DFT results

At the PBE0 level, chalcopyrite LiInTe2 (I-42d) shows a calculated direct band gap of 2.93 eV. Experiment gives it a band gap of 1.5 eV (tetragonal, direct).
According to LAK, La4Cu6MnS10 (P-1) has a calculated bandgap energy of 1.8 eV.
At the optB88-vdW level, vuorelainenite (MnV2O4) shows a formation energy per atom of -2.3 eV/atom.
At the r²SCAN+rVV10 level, α-NiS (P63/mmc) shows a formation energy per atom of -0.5 eV/atom. As measured, it has a formation enthalpy of -92.8 kJ/mol (NiAs type, 298 K).
According to r²SCAN+D3, ZnSeO3 (Pbca) has a cell length a of 6.183 angstrom, a cell length b of 11.991 angstrom and a c-axis lattice parameter of 7.127 angstrom. Measurements on ZnSeO3 (Pbca) find a = 6.225, b = 11.976, c = 7.188 Å (diffraction, on the paper's own axes).
According to PBE0, colquiriite-type LiSrAlF6 has an atomic volume of 13 Å³ per atom.
According to rev-vdW-DF2, cubic Laves phase ZrCo2 has a cell length a of 6.854 angstrom. As measured, it has a = 6.95 Å.
At the r²SCAN+D3 level, CrOCl (Pmmn) shows a bulk modulus K of 48 GPa. In the lab, CrOCl (Pmmn) shows a bulk modulus of 29 GPa (orthorhombic FeOCl-type layered ambient phase, single crystal, single-crystal x-ray diffraction in diamond anvil cell).